Computed values

Within r²SCAN, WHfO4 [Cmmm] is found to have a mean density of states in a window of roughly ±0.2 eV centred on EF of 0.765 states/eV per atom.
NaSb2NbO6 [P4mm] was studied in GW (G₀W₀@PBE), where its calculated smallest direct gap equals 1.884 eV.
CrMoN2 [R-3m] (cell parameters taken from CrNbN2) was studied in DFT-LDA, where its calculated electronic band gap equals 0.00 eV.
Sn2SSe3 [P-3m1] was studied in MACE-MPA-0+D3(BJ) (machine-learned potential), where its cell volume per atom equals 24.9 Å³/atom.
As measured, SnO2 (P42/mnm) has an electron mass of 0.3 m_e (density-of-states). Within r²SCAN, rutile SnO2 is found to have a me* of 0.22 m₀.
Measurements on Li2NiW2O8 (P-1) find a volume of 10.34 Å³/atom (diffraction). Within PBE+U, Li2NiW2O8 [P-1] is found to have a cell volume per atom of 10.8 Å³/atom.
Within PBE+U, Ca3Mn2InO8 [Pmm2] is found to have a maximum local spin moment of 3.500 Bohr magnetons.
Within MS2, Ga6SbAs5 [P3m1] (+4.5% biaxial strain in the (11-20) plane) is found to have a strain energy of 40.73 meV per atom and an average in-plane stress (tensile positive) of 5.846 GPa.
Within PBE+D3(BJ), Ti2CO2 [I-4m2] ((110) biaxial strain, ε = -2.4%) is found to have a strain energy of 4.978 meV per atom and an average in-plane stress (tensile positive) of -2.590 GPa.
Measurements on Si0.5Ge0.5 (diamond-type random alloy, Fd-3m) find a highest zone-centre phonon of 490 cm⁻¹ (film, 300 K, Raman scattering). SiGe [R-3m] (-1% uniaxial deformation along [11-20]) was studied in GFN1-xTB (tight binding) (remark: without LO-TO splitting), where its highest optical phonon frequency at Γ equals 389 cm^-1.
Within GGA-PBE, NaInGeS4 [P6_3] (at a pressure of 2 GPa) (remark: doubtful) is found to have a directionally averaged hole effective mass (harmonic mean) of 1.577 m₀.
Within GGA-PBE, LuYTa2O8 [C2] is found to have a lowest Γ-point phonon frequency excluding acoustic modes (imaginary reported as negative) of 99.46 cm^-1.
Experiment gives CoSi2 (Fm-3m) a bulk modulus of 158 GPa (298 K, 660 A film on Si(100), from fitted C11 and C12, Brillouin scattering). fluorite-type CoSi2 was studied in GGA-PBE, where its bulk modulus B equals 179 GPa.
Within r²SCAN, RbZrFeAs2 [I-4m2] (FM state) is found to have a mean density of states in a window of roughly ±0.4 eV centred on EF of 0.353 states/eV per atom, a near-EF spin polarization of -96.09 % and a maximum local spin moment of 3.069 Bohr magnetons.
V2TaNbC4 [C2/m] was studied in r²SCAN (remark: doubtful: it includes the strain energy of another functional's geometry), where its formation energy from the elements equals -0.61 eV/atom.
Within GGA-PBE, In2Ga5As7 [Cm] (33% unlike-species pairs, Cm ordering) is found to have an E_rel (reference: Cm ordering, 48% unlike pairs) of 1.533 meV per atom.
Na5CoSO2 [P4/mmm] was studied in PBE+U, where its total magnetic moment per atom equals 0.22 μB per atom.
Within rigid-ion Morse (force field), MgZn7O8 [R3m] ((10-10) biaxial strain, ε = -0.5%) is found to have a strain energy of 0.322 meV per atom and an average in-plane stress (tensile positive) of -0.880 GPa.
When SrO (NaCl type, Fm-3m) at ambient pressure is measured, the smallest direct gap is 5.79 eV (single crystal, 2 K, direct gap at X point). Within B3LYP, rock-salt SrO [Fm-3m] (at 10 GPa) is found to have a calculated smallest direct gap of 5.296 eV.
Experiment gives Ge (Fd-3m) a volume of 22.64 Å³/atom (298 K, diffraction). Within GGA-PBEsol, diamond-cubic Ge is found to have a cell volume per atom of 22.9 Å³/atom.
When unstrained FeAl (Pm-3m) is measured, the ordered moment is 0 μB (for Fe). B2 FeAl (biaxially strained by +1.6% in the (001) plane, cell otherwise fixed) was studied in GGA-PBE, where its mean density of states in a window of roughly ±0.2 eV centred on EF equals 1.162 states/eV per atom, its mean carrier speed at the Fermi energy equals 2.927 10⁵ m/s, its near-EF spin polarization equals -76.64 %, its maximum local spin moment equals 0.765 Bohr magnetons, its strain energy equals 7.139 meV per atom and its average in-plane stress (tensile positive) equals 5.811 GPa.
Experiment gives InF3 (R-3c) a band gap of 8.2 eV. Within GLLB-SC, InF3 [R-3c] is found to have a calculated electronic band gap of 7.86 eV.
Within r²SCAN, MgMo4Al [C2/m] is found to have a unit-cell parameter a of 9.686 Å, a lattice constant b of 3.257 Å, a unit-cell parameter c of 6.527 Å, a mass per unit volume of 7.456 g/cc, an avg. NN distance rNN of 2.677 Å and a lattice parameter β (conventional cell) of 109.7 degrees.
WMoCo6 [P-6m2] was studied in EAM (force field) (remark: without LO-TO splitting), where its highest optical phonon frequency at Γ equals 293 cm^-1.